Computed values

- MnB2 [Pmmn]: r²SCAN d ln M/d ln V 3.62, K 244 GPa [observed: MnB2 (P6/mmm): bulk modulus = 169.9 GPa (powder, X-ray diffraction in a diamond anvil cell)]
- TiNbFe4 [P-3m1, trigonal]: r²SCAN d ln M/d ln V 1.27, K 153 GPa
- Sc3MgFe2 [P4/mmm, tetragonal]: r²SCAN d ln M/d ln V 0.68, K 63.5 GPa
- Ba2AgRuO6 [Pmmn, orthorhombic]: r²SCAN d ln M/d ln V -2.77, K 101 GPa
- MoCrRh2 [I4/mmm, tetragonal]: r²SCAN d ln M/d ln V 2.69, K 225 GPa
- Co2Ni4Cu [R-3m, rhombohedral]: r²SCAN d ln M/d ln V 0.61, K 209 GPa
- FeRh4ZnGa2 [P4/mmm, tetragonal]: r²SCAN d ln M/d ln V 0.32, K 213 GPa
- MnCuAu6 [C2/m, monoclinic]: r²SCAN d ln M/d ln V 0.22, K 146 GPa
- La3Y2 [R-3m, rhombohedral]: r²SCAN d ln M/d ln V 1.59, K 28.1 GPa
- Mg2Ni6N [Fm-3m]: r²SCAN d ln M/d ln V 1.28, K 168 GPa
- VNiB3 [Cmcm, orthorhombic]: r²SCAN d ln M/d ln V 2.44, K 284 GPa
- NbVInC [P-3m1, trigonal]: r²SCAN d ln M/d ln V 13.5, K 158 GPa
- CoIr [C2/m, monoclinic]: r²SCAN d ln M/d ln V 1.25, K 262 GPa
- ScNi3 [R-3m]: r²SCAN d ln M/d ln V 2.32, K 167 GPa
- Y4Pt [I4/m, tetragonal]: r²SCAN d ln M/d ln V -0.07, K 52.3 GPa
- ruthenium dioxide [C2/m, monoclinic]: r²SCAN d ln M/d ln V 0.98, K 162 GPa [observed: RuO2 (phase not stated): bulk modulus = 270 GPa (single crystal, isothermal, K' assumed 4, diamond anvil cell XRD)]